B19 TiAu martensite, +1.5% biaxial strain in the (001) plane, other dimensions held by HSE06 => spin polarisation in the vicinity of the Fermi level -20.99 %, maximum site-projected spin moment 1.137 μB, elastic strain energy 7.334 meV atom⁻¹, average of the two in-plane principal stresses (tension taken as positive) 4.330 GPa [lab value: unstrained TiAu (orthorhombic Pmma): ordered moment 0.15 μB (for Ti, neutron diffraction)]
Ag₃PdNi in #10, at 4 GPa by PBEsol (remark: doubtful) => spin polarisation in the vicinity of the Fermi level -11.43 %, maximum site-projected spin moment 0.134 μB
CrZnSn₂O₆ in #146 by PBEsol (remark: doubtful) => spin polarisation in the vicinity of the Fermi level 15.14 %
γ′-Ni₃Al in #221 by LDA (remark: doubtful: the smearing may have much effect on the result) => spin polarisation in the vicinity of the Fermi level -15.22 %, maximum site-projected spin moment 0.119 μB [lab value: ordered moment 0.075 μB (cubic Cu3Au type (L1_2), for Ni, magnetisation)]
Mn₂Ge₂STe₃ in #160 by N12 (remark: not the ground state) => spin polarisation in the vicinity of the Fermi level -16.04 %, maximum site-projected spin moment 3.803 μB
Au2CrO2 in P-3m1, +0.5% biaxial strain in the (0001) plane by LDA => spin polarisation in the vicinity of the Fermi level 87.41 %, maximum site-projected spin moment 2.512 μB
Y2TiNbGe2 in P-4m2 by r²SCAN (remark: doubtful) => spin polarisation in the vicinity of the Fermi level 42.22 %
LuCo₄Au in #216 by PBEsol => spin polarisation in the vicinity of the Fermi level -81.26 %, shear modulus (VRH average) 72.15 GPa, E_Hill 190.9 GPa, single-crystal elastic constant C11 267.2 GPa, single-crystal elastic constant C12 136.3 GPa, single-crystal elastic constant C44 76.99 GPa
FeMn₃Al₂ in #123 by PBEsol (remark: doubtful: two programs disagree under PBEsol) => spin polarisation in the vicinity of the Fermi level -8.55 %
Sc₃Co₂Ga in #123 by HSE03 (remark: doubtful) => spin polarisation in the vicinity of the Fermi level 26.79 %
ZrIrPtNi in #47 by HSE06 => spin polarisation in the vicinity of the Fermi level -43.36 %, maximum site-projected spin moment 0.891 μB, VRH Poisson's ratio 0.282, longitudinal acoustic velocity (polycrystalline average) 4.955 km s⁻¹, v_t (polycrystal) 2.728 km s⁻¹, θ_D^el 366.4 K
HfMnFe6Al4 in C2/m by PBEsol => spin polarisation in the vicinity of the Fermi level -14.22 %, shear modulus (VRH average) 108.0 GPa, E_Hill 273.0 GPa, highest phonon frequency at q = 0 for the cell used in the calculation 388.8 1/cm, VRH Poisson's ratio 0.264, longitudinal acoustic velocity (polycrystalline average) 6.546 km s⁻¹